Simulation summary

Within DFT (r2SCAN), SnO (F-43m) (remark: doubtful: it includes the strain energy of another functional's geometry) is found to have a relative total energy (Cmc21 phase taken as zero) of 479.0 meV per atom.
LN-type O3SnZn (+1% [11-20] uniaxial strain) was studied in DFT-PBEsol, where its CBM effective mass equals 0.18 mₑ.
C3GeSi3Sn (P3m1) was studied in DFT-PBE, where its length of lattice vector a equals 3.379 Å, its c lattice constant equals 11.58 Å, its theoretical density equals 4.521 g/cm³, its average nearest-neighbor distance ⟨dNN⟩ equals 2.001 Å, its shortest center-to-vertex distance in the Sn coordination polyhedron equals 2.124 Å and its largest Sn–ligand distance in the first coordination shell equals 2.245 Å.
Within MACE-MPA-0 (machine-learned potential), Fe6NiPt (P4/mmm) is found to have an average volume per atom of 12.5 Å3/atom.
omega-phase Ti was studied in GFN1-xTB (tight binding), where its bulk modulus K equals 143 GPa. When Ti (P6/mmm) is measured, the bulk modulus is 107 GPa (equation of state from high pressure-temperature diffraction).
Within PET-OMat-S (machine-learned potential), CsF3Hf (Pm-3m) is found to have an elastic stiffness c11 of 87.65 GPa, an elastic stiffness c12 of 35.10 GPa and an elastic stiffness c44 of -2.91 GPa.
Within DFT-PBE, La2LuO6Y (Pm) is found to have a theoretical density of 7.043 g/cm³ and an angle between the a and c axes of the conventional cell of 91.68 deg.
Sr6SiGeO2 (Pmma) (+2.4% biaxial strain in the (001) plane) was studied in DFT-PBE, where its length of lattice vector a equals 10.42 Å, its cell length b equals 7.337 Å, its c lattice constant equals 7.113 Å, its theoretical density equals 4.022 g/cm³, its average nearest-neighbor distance ⟨dNN⟩ equals 2.713 Å and its shortest center-to-vertex distance in the Ge coordination polyhedron equals 3.171 Å.
Within DFT-PBE, HfPtS4 (P2/m) (remark: doubtful) is found to have an orientationally averaged effective hole mass (harmonic average) of 0.610 mₑ.
FeO6Sn2Ta (Fm-3m) was studied in DFT-PBEsol (remark: not the ground state), where its heat of formation equals -1.71 eV/atom.
Within DFT-PBE, CuIn2Ni3 (P-6m2) is found to have a heat of formation of 0.01 eV/atom.
In3La (Pm-3m) was studied in DFT-PBEsol (remark: without LO-TO splitting), where its highest-frequency Γ mode without LO–TO splitting equals 147 cm⁻¹.